DFT results

| Formula | Case | lab value | Theory | V/N [Å³/atom] |
|---|---|---|---|---|
| α′-CoFe | under uniaxial strain of -1% in the [110] direction | unstrained CoFe (Pm-3m): volume = 11.66 Å³/atom (diffraction) | GGA-PBEsol | 11.0 |